1. HfSnSe2Te2 in P-3m1, -3.6% uniaxial strain along [0001], other dimensions held: r2SCAN+D3(BJ) (remark: without LO-TO splitting) top optical phonon 246 cm-1
2. SrHgIn2Ge in I4mm, -1.6% biaxial strain in the (110) plane: r²SCAN (remark: without LO-TO splitting) top optical phonon 194 cm-1
3. K5H4F in R-3m, +2.4% shear strain between [0001] and [11-20]: PBEsol (remark: without LO-TO splitting) top optical phonon 790 cm-1
4. ScAlRh2 in Fm-3m, cubic, at the lattice parameters of ScZrRh2: SevenNet-l3i5 (machine-learned potential) (remark: without LO-TO splitting) top optical phonon 221 cm-1
5. TiSiO4 in P63mc: rigid-ion Morse (force field) (remark: without LO-TO splitting) top optical phonon 1058 cm-1
6. AgSnGaF6 in P3, trigonal: r²SCAN (remark: without LO-TO splitting) top optical phonon 529 cm-1
7. Ca2AuP in R3m, rhombohedral: PBEsol (remark: without LO-TO splitting) top optical phonon 266 cm-1
8. PtRh3 in Pm-3m, cubic: LDA (remark: without LO-TO splitting) top optical phonon 247 cm-1
9. CaV2O6 in C2/m, monoclinic, uniaxially strained by -1% along [001]: r²SCAN (remark: without LO-TO splitting) top optical phonon 1003 cm-1; vs experiment: unstrained CaV2O6 (C2/m): highest zone-centre phonon = 958 cm⁻¹ (powder, Raman spectroscopy)
10. Ba2MgCd3Ge4 in C222: r²SCAN (remark: without LO-TO splitting) top optical phonon 240 cm-1
11. CaAgRhH6 in F-43m, cubic: PBEsol (remark: without LO-TO splitting) top optical phonon 1904 cm-1
12. Li3Ga in Fm-3m: HSE06 (remark: without LO-TO splitting) top optical phonon 383 cm-1
13. Ba2Ni2SnSbGe4 in Amm2, orthorhombic: PBEsol (remark: without LO-TO splitting) top optical phonon 208 cm-1
14. BaMgC2O6 in R-3, rhombohedral: r²SCAN (remark: without LO-TO splitting) top optical phonon 1456 cm-1
15. Al3P2As in P3m1, trigonal, under 1 GPa pressure: r²SCAN (remark: without LO-TO splitting) top optical phonon 450 cm-1
16. InBiO4 in Cmmm, orthorhombic, under biaxial strain of +1.5% in the (001) plane, other dimensions fixed: SevenNet-l3i5 (machine-learned potential) (remark: without LO-TO splitting) top optical phonon 575 cm-1